Computed values

At the DFT-HSE06 level, AsGa₃PSb (space group Imm2) shows a calculated E_g of 1.1 eV.
According to SevenNet-0 (machine-learned potential), CN₅V₇W (space group Amm2) has a volume per atom of 10 Å³ per atom.
At the DFT-PBE level, Co₃Fe₄ (space group R3) (2.5 GPa) shows a unit cell dimension a of 6.673 Å, a lattice parameter c of 6.150 Å, a crystal density of 8.405 g/cc, a mean nearest-neighbor separation of 2.481 Å, a shortest Fe–neighbor distance in the first coordination shell of 2.481 Å and a largest Fe–ligand distance in the first coordination shell of 2.562 Å.
According to DFT-r2SCAN, ordered PbHf₀.₅Ti₀.₅O₃ (space group P4/mmm) (P4/mmm symmetry prior to optimization) has a heat of formation of -2.7 eV per atom.
According to revTPSS, gold (space group Fm3̄m) has a B_0 of 179 GPa. In the lab, Au (Fm-3m) shows a bulk modulus of 167 GPa (fcc, ultrasonic).
At the revTPSS level, α-tin (space group Fd3̄m) shows a volume per atom of 35 Å³ per atom. Experiment gives Sn (Fd-3m) a volume of 34.19 Å³/atom (diffraction).
At the GFN1-xTB (tight binding) level, ordered Sn₀.₁₂₅Si₀.₃₇₅Ge₀.₅ (space group P4̄m2) (under uniaxial strain of -0.8% in the [001] direction) shows a calculated E_g of 0.2 eV.
According to MS2, AlB₂P₂Sb (space group P3m1) has a directionally averaged hole effective mass (harmonic mean) of 0.306 mₑ.
At the r2SCAN+rVV10 level, a 2D slab of SeTeV shows an ionization potential (IP) of 5.5 eV.
At the PET-OMAD-S (machine-learned potential) level, ordered Ge₁.₅Si₁.₅N₄ (space group R3) shows a Hill shear modulus of 115.8 GPa, an aggregate Young's modulus Y (VRH) of 296.1 GPa, a single-crystal elastic constant C11 of 410.7 GPa, a single-crystal elastic constant C12 of 142.6 GPa, a single-crystal elastic constant C13 of 114.0 GPa and a single-crystal elastic constant C33 of 444.1 GPa.
At the DFT (LDA) level, Li₂O₆SbTa (space group R3̄) shows an average electron effective mass of 0.64 mₑ.
According to MACE-MPA-0 (machine-learned potential), ordered InGa₀.₅Al₀.₅O₃ (space group R3) (remark: without LO-TO splitting) has a highest optical phonon frequency at Γ of 629 cm⁻¹.
At the DFT-PBE level, O₆PtSr₂V (space group P4/mmm) shows a crystal density of 6.894 g/cc, a mean nearest-neighbor separation of 2.105 Å, a unit cell dimension a of 4.049 Å, a lattice parameter c of 7.600 Å and a mean bond length between the V site and its 6 nearest neighbours of 1.954 Å.
According to DFT-PBEsol, MoNiTi₂ (space group P4/mmm) has a DOS within ~0.2 eV of E_F of 0.913 states/eV per atom, a mean Fermi speed of 2.936 10⁵ m/s, a direction-averaged Drude plasma frequency of 4.539 eV, an intraband plasma energy for polarisation parallel to the basal plane of 4.777 eV, an intraband plasma energy for polarisation parallel to the c axis of 4.019 eV and a ρ × λ (directional average) of 9.092 10⁻¹⁶ Ω m².
At the DFT-PBEsol level, lithium zinc nitride (space group P2₁/c) shows a calculated E_g of 0.4 eV. In the lab, LiZnN (F-43m) shows a band gap of 1.91 eV (at an unstated temperature).
At the PBE+D4 level, rock-salt LiCl (space group Fm-3m) (+1.5% biaxial strain in the (110) plane) shows a volume per atom of 17 Å³ per atom. In experiments on unstrained LiCl (Fm-3m), the volume is 17.00 Å³/atom (diffraction).
According to DFT-PBE, AlB₂Fe₂La₂ (space group C2/c) has a net magnetic moment μ of 0.0 μB per atom.
At the DFT (LDA) level, ordered Sc₀.₇₅In₀.₂₅N (space group Cmmm) ((001) biaxial strain, ε = +2.4%) shows a calculated E_g of 0.5 eV.
According to DFT-PBEsol, AlGe₂O₆Ta (space group Fm3̄m) (2.5 GPa) has a directionally averaged hole effective mass (harmonic mean) of 0.411 mₑ.
According to MS2, antiperovskite CGaMn₃ (space group Pm3̄m) (without spin polarization) has a DOS within ~0.4 eV of E_F of 0.677 states/eV per atom.
According to DFT-PBEsol, TiCoPtAl (space group Pmmm) (-0.8% biaxial strain in the (001) plane) has a DOS within ~0.2 eV of E_F of 0.745 states/eV per atom, a mean Fermi speed of 3.145 10⁵ m/s, a spin polarisation of the electronic states near the Fermi level of 24.65 % and a highest spin magnetic moment among all atomic sites of 0.844 μB.
At the DFT-PBE level, ordered SnSe₀.₅Te₀.₅ (space group R3̄m) shows a heat of formation of -0.4 eV per atom.
According to PBE+D3(BJ), ordered Zr₀.₅Ti₀.₅Te₂ (space group P3̄m1) has a crystal density of 6.783 g/cc, a mean nearest-neighbor separation of 2.815 Å, a unit cell dimension a of 3.778 Å, a lattice parameter c of 12.86 Å and a mean bond length between the Te site and its 3 nearest neighbours of 2.815 Å.
According to AM05, NiAs-type manganese arsenide has a DOS within ~0.2 eV of E_F of 0.742 states/eV per atom, a mean Fermi speed of 3.279 10⁵ m/s, a spin polarisation of the electronic states near the Fermi level of -16.38 % and a highest spin magnetic moment among all atomic sites of 2.439 μB. In experiments on it, the ordered moment is 3.4 μB (NiAs type, for Mn).